Calculated properties

1. Ba5 S6 Sn1 [C2/m]: DFT-LDA (remark: doubtful: it includes the strain energy of another functional's geometry) enthalpy of formation -2.1 eV/atom
2. beta-B$_3$Si, C$_{\mathrm{B}}$ defect (site 4 of 4), 1/24 substitution: DFT-LDA calculated widest band gap in the vicinity of the Fermi level 1.443 eV, calculated ε(lowest unoccupied) − ε(highest occupied) 0.000 eV [experimental value: undoped B3Si (Imma): band gap 2.0 eV (diffuse reflectance)]
3. Br4 Ca1 Rb2 [C2/m], (001) surface, 8.1-Å-thick slab: GGA-PBEsol CBM depth below vacuum 1.5 eV
4. rock salt stannous selenide [Fm$\bar{3}$m], (110) surface, 8.4-Å-thick slab: HSE03 IP 4.7 eV [experimental value: SnSe (orthorhombic (GeS-type, Pnma)): ionisation energy 4.92 eV ((100) face, XPS secondary cut-off)]
5. Nb2Ir9Rh [P4/mmm], neutral Ir vacancy (site 4 of 4), 48-atom cell, from the pure elements: GGA-PBEsol formation energy E$_f$ 2.6 eV
6. Au1 Ni5 Se8 [I$\bar{4}$m2], Bi$_{\mathrm{Se}}$ defect (next to 1 Au and 3 Ni), 1/16 substitution: mTASK density of states within about 0.4 eV of the Fermi energy 0.537 states/eV per atom
7. hexagonal zirconium(II) oxide, (10$\bar{1}$0) surface, 7.6-Å-thick slab: HSE06 hybrid DFT WF 3.5 eV
8. TiCr2 [Fd-3m]: DFT-LDA density of states within about 0.4 eV of the Fermi energy 0.650 states/eV per atom
9. Ba1 Ge2 Mg1 Pt1 [I$\bar{4}$m2], (100) surface, 4.4-Å-thick slab: r2SCAN meta-GGA average nearest-neighbor distance 2.737 angstrom, film thickness (nucleus to nucleus) 3.579 angstrom, separation of the closest pair of atoms 2.522 angstrom
10. Ag1 Ca2 N1 [Cmcm]: GGA-PBEsol compression modulus 57 GPa
11. LuCo2Ge2 [I4/mmm], Ga substituting for Ge, 1 in 10: GGA-PBEsol substitutional energy 0.4 eV
12. Cr1 Rh5 [Cmmm], (010) surface, 11.2-Å-thick slab: r2SCAN+rVV10 magnetic moment per atom 0.2 Bohr magnetons per atom